With revPBE, we obtain for TiWC2 (P4/mmm) a B0 of 308 GPa.
Calculations on cubic Fe7Mo (Im-3m) (lattice parameters set to Fe7Co values) with LDA yield a DOS within ~0.2 eV of EF of 0.833 states/eV per atom, a spin polarisation in the vicinity of the Fermi level of 2.19 % and a largest on-site spin moment of 2.159 Bohr magnetons.
Calculations on orthorhombic BaMn2Ge2O7 (Cmcm) with PBE+U yield a cell length a of 13.77 Å, a unit-cell parameter b of 8.368 Å and a cell parameter along the c axis of 6.908 Å.
With PBE+D3(BJ), we obtain for rhombohedral InSbSeTe2 (R3m) a mean atomic volume of 29 Å³ per atom.
Calculations on tetragonal KAgTe (P4/nmm) (+1.5% strain applied along the [100] axis) with PBE yield a mean atomic volume of 32 Å³ per atom.
Calculations on a sheet of Bi2BrICl4 (+1% biaxial strain in its plane) with RPBE (remark: doubtful) yield a VBM depth below vacuum of 7.3 eV.
With PBE, we obtain for GaAlN2 (P3m1) a cell length a of 3.173 Å, a cell parameter along the c axis of 10.28 Å, a crystallographic density Dx of 4.624 g/cm³, a mean distance to the closest neighbouring atom of 1.925 Å, a distance from aluminum to the closest atom in its first coordination shell of 1.908 Å and a longest center-to-vertex distance in the Al coordination polyhedron of 1.923 Å.
Calculations on WGe2SiO8 (Cmm2) with r2SCAN yield a DOS within ~0.4 eV of EF of 0.209 states/eV per atom.
Calculations on trigonal WSeTe (P-3m1) (under biaxial strain of +2% in the (0001) plane) with r2SCAN+D3(BJ) yield an energy relative to the unstrained structure of 10.59 meV per atom and an average in-plane normal stress (+ tensile, − compressive) of 3.646 GPa.
Calculations on hexagonal tungsten monophosphide (P-6m2) (at 2.5 GPa) with LDA yield a DOS within ~0.2 eV of EF of 0.365 states/eV per atom and a mean magnitude of the group velocity on the Fermi surface of 7.057 10⁵ m/s.
Calculations on monoclinic LaScTa2O8 (P2) with PBEsol yield a crystallographic density Dx of 7.374 g/cm³, a mean distance to the closest neighbouring atom of 1.979 Å, a cell length a of 5.094 Å, a unit-cell parameter b of 5.672 Å, a cell parameter along the c axis of 5.268 Å and a β (conventional cell) of 94.70 deg.
With PBE+D3(BJ), we obtain for trigonal ReSTe (P-3m1) a crystallographic density Dx of 9.666 g/cm³, a mean distance to the closest neighbouring atom of 2.500 Å, a cell length a of 3.212 Å, a cell parameter along the c axis of 13.30 Å and an average distance from the Re site to its 6 nearest neighbors of 2.573 Å.
With PBE, we obtain for Co2B (I4/mcm) (+3% biaxial strain in the (001) plane, other dimensions held) a mean distance to the closest neighbouring atom of 2.159 Å, a distance from boron to the closest atom in its first coordination shell of 2.127 Å and a longest center-to-vertex distance in the B coordination polyhedron of 2.174 Å.
With PBEsol, we obtain for orthorhombic perovskite scandium orthoaluminate a mean atomic volume of 9 Å³ per atom. Measurements on ScAlO3 (Pnma) find a volume of 9.30 Å³/atom (283 K, diffraction).
With rev-vdW-DF2, we obtain for orthorhombic Sr2Pb2O3S (Fmm2) (under biaxial strain of -1.6% in the (001) plane) an energy relative to the unstrained structure of 2.645 meV per atom and an average in-plane normal stress (+ tensile, − compressive) of -1.138 GPa.
Calculations on monoclinic BaMgTe4 (P2_1/c) with LDA yield a hole effective mass (harmonic mean over directions) of 0.423 m_0.